formula, symmetry, system, experiment, theory, result
YCo4Ga, "F-43m, no. 216", "-3% uniaxial deformation along [001], cell otherwise fixed", "unstrained YCo4Ga (alloy, P6/mmm): ordered moment 1.6 μB (for Co, 2 K, powder neutron diffraction)", GGA-PBEsol, "density of states within about 0.2 eV of the Fermi energy 1.313 states/eV per atom; electron spin polarization in an energy window around EF -55.89 %; largest atomic spin magnetic moment 1.028 Bohr magnetons; strain energy 7.198 meV/atom; uniaxial stress (+ tensile, − compressive) -6.207 GPa"
Hf3AlN2, "Immm, no. 71", -, -, r2SCAN+SOC, density of states within about 0.2 eV of the Fermi energy 0.280 states/eV per atom
Ni5InP, P4/mmm, -, -, HSE06, density of states within about 0.2 eV of the Fermi energy 0.149 states/eV per atom
AgIn2Sn, P4mm, -, -, WC, density of states within about 0.2 eV of the Fermi energy 0.407 states/eV per atom
TiVNi6, "Cmmm, no. 65", -, -, GGA-PBEsol, density of states within about 0.2 eV of the Fermi energy 0.721 states/eV per atom; Hill shear modulus 103.3 GPa; VRH Young's modulus 269.2 GPa; Poisson's ratio (Voigt–Reuss–Hill average) 0.303; polycrystalline longitudinal sound velocity 6.566 km s⁻¹; S-wave velocity of the polycrystalline material 3.490 km s⁻¹
VO, "P4/nmm, no. 129", -, -, MS-PBEl, density of states within about 0.2 eV of the Fermi energy 0.622 states/eV per atom; average vF 4.158 10⁵ m/s
LaYSbTe, "R3m, no. 160", -, -, optB86b-vdW, density of states within about 0.2 eV of the Fermi energy 0.437 states/eV per atom; average vF 6.036 10⁵ m/s
NbRh3, "Pm-3m, no. 221", biaxially strained by +3% in the (110) plane, -, HSE12, density of states within about 0.2 eV of the Fermi energy 0.330 states/eV per atom; average vF 7.218 10⁵ m/s; strain energy 45.77 meV/atom; mean in-plane stress σ∥ (positive = tensile) 16.28 GPa